Computed values

1. ScWC2 (space group Pnma), (102) surface: RPBE RPBE ΔE_ads(*H) -0.62 eV
2. Zn4GeTe5 (space group P3m1, no. 156): DD-RSH-CAM with spin-orbit coupling theoretical smallest vertical gap relative to the band gap Eg, both from DD-RSH-CAM 0.28 eV
3. Hg2Pt3S8 (space group R-3m, no. 166): G0W0 with spin-orbit coupling theoretical E_gap 1.23 eV
4. yttrium gallium garnet (Y3Ga5O12): r2SCANh volume per atom 11.5 A^3/atom; vs experiment: volume = 11.55 Å³/atom (diffraction)